Calculated properties

Q: What does GGA-PBE give for alpha-cesium tin iodide (space group Pm-3m) (under uniaxial strain of -1.2% in the [111] direction)?
A: The calculated minimum direct energy gap is 0.346 eV.

Q: What does PET-OMat-S (machine-learned potential) give for Al<sub>4</sub>PBi<sub>2</sub>Sb (space group Pmm2) (remark: without LO-TO splitting)?
A: The highest phonon wavenumber at q = 0 (without LO–TO splitting) is 352 cm^-1.

Task: estimate the LDA result for CuNi (space group Pm-3m).
Answer: ⟨v<sub>F</sub>⟩ 2.237 10⁵ m/s, highest spin moment of any atom 0.106 μ_B and E − E(CuPt-type) 81.87 meV atom⁻¹

Q: What does PET-OMat-S (machine-learned potential) give for AgLiB<sub>2</sub>C<sub>2</sub> (space group P-3m1)?
A: The single-crystal elastic constant C11 is 561.1 GPa, the single-crystal elastic constant C12 is 101.3 GPa, the single-crystal elastic constant C13 is 45.81 GPa, the single-crystal elastic constant C33 is 176.8 GPa and the single-crystal elastic constant C44 is -53.31 GPa.

Q: What does PBE+D3(BJ) give for ZrHfSSe<sub>3</sub> (space group P3m1) ((0001)-plane biaxial strain: +0.75%) (remark: without LO-TO splitting)?
A: The highest phonon wavenumber at q = 0 (without LO–TO splitting) is 308 cm^-1.

Q: What does LDA give for ordered Ta<sub>0.2</sub>Nb<sub>0.8</sub>N (space group Amm2)?
A: The D(E) averaged from about 0.2 eV below to about 0.2 eV above E<sub>F</sub> is 0.114 states/eV per atom.

Task: estimate the SevenNet-l3i5 (machine-learned potential) result for Al<sub>2</sub>GaF<sub>9</sub> (space group P4/mmm).
Answer: single-crystal elastic constant C44 46.79 GPa, Poisson's ratio (Voigt–Reuss–Hill average) 0.257, longitudinal sound speed in the polycrystalline material 8.117 km/s, transverse elastic wave velocity in the polycrystal 4.641 km/s and Debye temperature Θ<sub>D</sub> from the average sound velocity 658.8 K

Q: What does SevenNet-0 (machine-learned potential) give for Ni<sub>2</sub>PtFe (space group F-43m)?
A: The formation enthalpy is -0.08 eV/atom.

Q: What does GGA-PBEsol give for a freestanding sheet of GaCl<sub>3</sub> (gallium trichloride) (at the lattice parameters of ScCl<sub>3</sub>)?
A: The calculated bandgap is 3.60 eV.

Q: What does GGA-PBE give for SnHg<sub>2</sub>F<sub>6</sub> (space group P-31m)?
A: The hole effective mass m<sub>h</sub>* harmonically averaged over directions is 0.852 m_0, the Hill shear modulus is 12.43 GPa, the Young's modulus E in the Hill approximation is 34.56 GPa, the single-crystal elastic constant C11 is 82.68 GPa, the single-crystal elastic constant C12 is 58.21 GPa and the single-crystal elastic constant C13 is 47.74 GPa.

Q: What does r²SCAN give for ordered Si<sub>0.5</sub>Ge<sub>0.5</sub> (space group Ama2) (under uniaxial strain of -0.8% in the [100] direction)?
A: The mean atomic volume is 21.2 Å³/atom.

Task: estimate the B3LYP result for Ge4SSe3 (space group Pm) (on the lattice of Sn4SSe3).
Answer: calculated bandgap 2.04 eV
When GeS0.25Se0.75 (alloy, Pnma) is measured, the band gap is 1.27 eV (nanostructure, diffuse reflectance).

Task: estimate the revTPSS result for Pb<sub>2</sub>LuAsS<sub>6</sub> (space group P4/mmm) (remark: doubtful: it includes the strain energy of another functional's geometry).
Answer: formation enthalpy -0.42 eV/atom

Task: estimate the GGA-PBEsol result for MnTe (space group P63/mmc) (at 2 GPa) (remark: doubtful).
Answer: D(E) averaged from about 0.2 eV below to about 0.2 eV above E<sub>F</sub> 0.463 states/eV per atom

Q: What does MACE-MPA-0 (machine-learned potential) give for a freestanding sheet of HfSeTe?
A: The wavenumber of the lowest-lying optical phonon at the Brillouin zone centre (negative if imaginary) is 98.93 cm^-1.

Q: What does MS2 give for ordered AlP<sub>0.375</sub>As<sub>0.625</sub> (space group Pm) (under uniaxial strain of -1.2% in the [001] direction)?
A: The hole effective mass m<sub>h</sub>* harmonically averaged over directions is 0.333 m_0.

Q: What does rVV10 give for MnBr<sub>2</sub> (manganese(II) bromide) (space group C2/m) (remark: doubtful)?
A: The hole effective mass m<sub>h</sub>* harmonically averaged over directions is 1.424 m_0.

Task: estimate the GGA-PBE result for MoNbCN (space group P3m1) (P3m1 ordered phase, 62% dissimilar pairs).
Answer: formation enthalpy -0.52 eV/atom

Task: estimate the r²SCAN result for Ta<sub>3</sub>N<sub>5</sub> (tantalum(V) nitride) (space group Imm2) ((001)-plane biaxial strain: -3%).
Answer: hole effective mass m<sub>h</sub>* harmonically averaged over directions 0.496 m_0 and mean in-plane normal stress in the tension-positive convention -19.15 GPa

Q: What does WC give for BiAs (space group F-43m) (remark: doubtful: it includes the strain energy of another functional's geometry)?
A: The E − E(R3m) is 322.4 meV atom⁻¹.

Q: What does GGA-PBEsol give for Cu4In3GaO8 (space group P-3m1) (+1.5% biaxial strain in the (0001) plane)?
A: The hole effective mass m<sub>h</sub>* harmonically averaged over directions is 2.628 m_0, the total energy per atom referenced to zero strain is 3.093 meV atom⁻¹ and the mean in-plane normal stress in the tension-positive convention is 2.763 GPa.

Q: What does SCAN give for MoNb<sub>3</sub>O<sub>6</sub> (space group R3)?
A: The D(E) averaged from about 0.2 eV below to about 0.2 eV above E<sub>F</sub> is 0.641 states/eV per atom.

Q: What does PET-OMat-S (machine-learned potential) give for NiFeSi<sub>4</sub> (space group R-3m)?
A: The single-crystal elastic constant C44 is 40.23 GPa.

Q: What does GGA-PBEsol give for InBNP (space group R3m)?
A: The wavenumber of the lowest-lying optical phonon at the Brillouin zone centre (negative if imaginary) is 140.1 cm^-1.